compound & space group & case & experiment & theory & remark & maximum zone-center phonon frequency (no LO-TO splitting) [cm^-1] \\
\hline
trirutile-type MgBi$_2$O$_6$ & - & - & - & N12 & without LO-TO splitting & 637 \\
orthorhombic NiAuIn & #74 & - & - & HSE06 & without LO-TO splitting & 243 \\
delafossite CuAlO2 & R-3m & +1.5% biaxial strain in the (10-10) plane & unstrained CuAlO2 (rhombohedral delafossite, R-3m): highest zone-centre phonon 767.2 cm⁻¹ (Raman spectroscopy) & PET-OMat-S (machine-learned potential) & without LO-TO splitting & 697 \\
epsilon-FeSi-type NiSi & - & +1.2% uniaxial strain along [001] & NiSi (Pnma): highest zone-centre phonon 398 cm⁻¹ (film, Raman scattering at room temperature) & PBEsol & without LO-TO splitting & 384 \\
tetragonal Sc$_3$Rh$_2$Ag & #123 & - & - & MACE-MPA-0 (machine-learned potential) & without LO-TO splitting & 231 \\
cubic Zr$_4$BN$_3$ & #221 & - & - & MACE-MPA-0 (machine-learned potential) & without LO-TO splitting & 516 \\
tetragonal SrPt$_2$B$_2$C & #139 & - & - & PET-OMat-S (machine-learned potential) & without LO-TO splitting & 1286 \\
cubic LaNbAl$_4$ & #216 & - & - & PBEsol & without LO-TO splitting & 426 \\
orthorhombic Rb$_2$Cu$_2$HfS$_4$ & #21 & +1.5% uniaxial strain along [001] & - & HSEsol & without LO-TO splitting & 396 \\
tetragonal BaRhAl$_6$ & #123 & - & - & PBEsol & without LO-TO splitting & 375 \\
HfIn3N4 & Pm-3m & - & - & HSE06 & without LO-TO splitting & 490 \\
TiVGaAl & Pmmm & - & - & HISS & without LO-TO splitting & 346 \\